{"formula": "HfCaNa2Te4", "sg": "P2/m", "case": "-1% equibiaxial strain in (010)", "xc": "r²SCAN+D3(BJ)-ATM", "atomic volume [Å³/atom]": 29.5}
{"formula": "tricobalt nitride (Co3N)", "sg": "P6322", "case": "ferromagnetic (0001) planes stacked antiferromagnetically", "xc": "DFT (PBEsol)", "net spin moment [μB per atom]": 0.00}
{"formula": "Al7NiPt2Ru4", "sg": "C2/m", "xc": "DFT (PBEsol)", "remark": "without LO-TO splitting", "maximum zone-center phonon frequency (no LO-TO splitting) [1/cm]": 384}
{"formula": "C18H12N4", "sg": "P-1", "xc": "HSE06+D3(BJ)", "remark": "doubtful", "direction-averaged hole mass mh (harmonic mean) [mₑ]": 0.769}
{"formula": "Pb4H6Cl10Si4", "sg": "P-1", "case": "-1.2% [100] uniaxial strain", "xc": "r²SCAN+D3(BJ)", "strain energy [meV/atom]": 0.191, "uniaxial stress (tension positive) [GPa]": -0.180}
{"formula": "Ni4MnY2P3", "sg": "P-4m2", "xc": "DFT (LDA)", "remark": "doubtful: it includes the strain energy of another functional's geometry", "formation enthalpy [eV per atom]": -0.94}
{"formula": "Al3NiTi2", "sg": "R-3m", "xc": "DFT (r2SCAN)", "density [g/cm^3]": 4.429, "mean nearest-neighbour distance [Å]": 2.587, "cell length a [Å]": 5.098, "cell length c [Å]": 11.76, "average distance from the Ti site to its 16 nearest neighbors [Å]": 2.964}
{"formula": "magnesium orthogermanate (Mg2GeO4)", "sg": "I4/mmm", "case": "at a pressure of 16 GPa", "xc": "hybrid DFT (HSE06)", "atomic volume [Å³/atom]": 9.5, "expt.": "Mg2GeO4 (Fd-3m) at ambient pressure: volume = 10.01 Å³/atom (diffraction)"}
{"formula": "ScZrP2", "sg": "Imma", "xc": "DFT (PBEsol)", "theoretical band gap Eg [eV]": 0.00}
{"formula": "CuMoZr6", "sg": "Pmmm", "xc": "DFT (PBEsol)", "remark": "without LO-TO splitting", "maximum zone-center phonon frequency (no LO-TO splitting) [1/cm]": 204}
{"formula": "C18H16Cl2N4Pd", "sg": "P-1", "case": "at a pressure of 1 GPa", "xc": "HSE06+D3", "longest Cl bond length in the first coordination shell [Å]": 2.293, "relative volume variation [%]": -6.598}
{"formula": "Cd4HgS4Te", "sg": "Cm", "xc": "hybrid DFT (HSE06)", "theoretical band gap Eg [eV]": 0.98}
{"formula": "CaNiAl4Ge2", "sg": "R-3m", "xc": "PET-OMat-S (machine-learned potential)", "elastic stiffness coefficient c44 [GPa]": 40.03, "polycrystalline Poisson's ratio ν (Hill average)": 0.267, "vL (polycrystal) [km s⁻¹]": 5.541, "isotropic aggregate VS [km s⁻¹]": 3.126, "Debye temperature from elastic wave velocities [K]": 386.1}
{"formula": "Rh2CrCa", "sg": "P4/mmm", "case": "at a pressure of 12 GPa", "xc": "hybrid DFT (HSE06)", "theoretical band gap Eg [eV]": 0.00}
{"formula": "W2PbSnZn2O12", "sg": "P-3", "xc": "GW (G₀W₀@r²SCAN)", "theoretical smallest direct gap [eV]": 2.573}
{"formula": "V2MoCrN4", "sg": "P-6m2", "xc": "DFT (PBEsol)", "elastic stiffness coefficient c33 [GPa]": 846.8, "elastic stiffness coefficient c44 [GPa]": 255.5, "polycrystalline Poisson's ratio ν (Hill average)": 0.218, "vL (polycrystal) [km s⁻¹]": 9.762, "isotropic aggregate VS [km s⁻¹]": 5.861, "Debye temperature from elastic wave velocities [K]": 940.5}
{"formula": "Au2PbGa2", "sg": "P63/mmc", "xc": "r²SCAN+rVV10", "remark": "doubtful", "electronic density of states near the Fermi level (within about 0.2 eV) [states/eV per atom]": 0.329}
{"formula": "In2Sc5N7", "sg": "C2/m", "case": "C2/m ordering, 33% unlike pairs", "xc": "DFT (r2SCAN)", "formation enthalpy [eV per atom]": -1.54}
{"formula": "TaSn2VTe7Se", "sg": "Pm", "case": "at a pressure of 4 GPa", "xc": "r²SCAN+D3(BJ)", "optical reflectance for 589 nm light [%]": 46.97, "n(589 nm)": 2.988, "extinction coefficient k at 589 nm": 2.576, "n(193 nm)": 1.504, "extinction coefficient k at 193 nm": 2.194}
{"formula": "Ag3SO4F", "sg": "P-43m", "xc": "B3LYP", "theoretical smallest direct gap [eV]": 4.071}
{"formula": "cubic perovskite AgNiF3", "sg": "Pm-3m", "xc": "v2-sregTM", "maximum local spin moment [μB]": 1.660}
{"formula": "Cu7Ag", "sg": "P-6m2", "xc": "DFT (PBEsol)", "formation enthalpy [eV per atom]": 0.30}
{"formula": "TaSi3C4", "sg": "Amm2", "case": "at a pressure of 12 GPa", "xc": "SevenNet-0 (machine-learned potential)", "atomic volume [Å³/atom]": 10.7}
{"formula": "Ge2Mg2STe3", "sg": "P4/mmm", "xc": "DFT (LDA)", "theoretical band gap Eg [eV]": 0.00}
{"formula": "Ti4N2O5", "sg": "I4cm", "case": "in the Zr4N2O5 lattice", "xc": "hybrid DFT (HSE06)", "electron band mass [mₑ]": 4.19}
{"formula": "SnGe3Si10", "sg": "R3m", "case": "-1% biaxial strain in the (0001) plane", "xc": "GFN1-xTB (tight binding)", "theoretical band gap Eg [eV]": 0.00}
{"formula": "PtMnLaGe2", "sg": "I-4m2", "case": "-1% equibiaxial strain in (001)", "xc": "DFT (PBEsol)", "lattice strain perpendicular to the (001) planes [%]": 0.988}
{"formula": "InK3F6", "sg": "I4/m", "xc": "DFT (r2SCAN)", "electron band mass [mₑ]": 0.60}
{"formula": "In4GaAlN3As3", "sg": "Cm", "xc": "DFT (PBEsol)", "electronic density of states near the Fermi level (within about 0.4 eV) [states/eV per atom]": 0.192}
{"formula": "CuIn2Bi", "sg": "R3m", "case": "+2.4% biaxial strain in the (0001) plane, other dimensions held", "xc": "DFT (r2SCAN)", "electronic density of states near the Fermi level (within about 0.2 eV) [states/eV per atom]": 0.412, "⟨vF⟩ [10⁵ m/s]": 9.321, "mean in-plane stress (negative in compression) [GPa]": 2.562}
{"formula": "AlIn4N4Sb", "sg": "R3m", "xc": "optB88-vdW", "electronic density of states near the Fermi level (within about 0.2 eV) [states/eV per atom]": 0.151}
{"formula": "C6H3I2NTe3", "sg": "P-1", "xc": "r²SCAN+D3(BJ)", "atomic volume [Å³/atom]": 19.6}